| crystal | symmetry | case | experiment | functional | calculated E_gap [eV] |
|---|---|---|---|---|---|
| In3GaScAlN6 | Cm | - | - | PBEsol | 1.01 |
| wurtzite GaN | P63mc | (10-10) surface plane, thickness t = 11.2 Å | bulk GaN (wurtzite, P63mc): band gap = 3.45 eV (298 K) | HSE06@PBE | 2.64 |
| ordered In0.8Ga0.2Sb | I-4m2 | (100) surface plane, thickness t = 9.3 Å | bulk In0.8Ga0.2Sb (alloy, F-43m): band gap = 0.23 eV (polycrystal, 300 K, electrical and optical) | HSE06 | 1.17 |
| ordered InAs0.5P0.5 | Cm | - | - | optB86b-vdW | 0.00 |
| Ti2Zr2Te3Se5 | - | 2D sheet | - | revPBE | 0.00 |
| InAl3N4 | P3m1 | (11-20) surface, 8.0 Å film | - | HSE06@PBE | 2.52 |
| In2Te5 | I4/m | - | - | HSE06 | 1.47 |
| alpha-GeSe | Pnma | 2D sheet, 5L | GeSe (Pnma): band gap = 1.26 eV (nanostructure, 4 layers, diffuse reflectance) | rev-vdW-DF2 | 0.79 |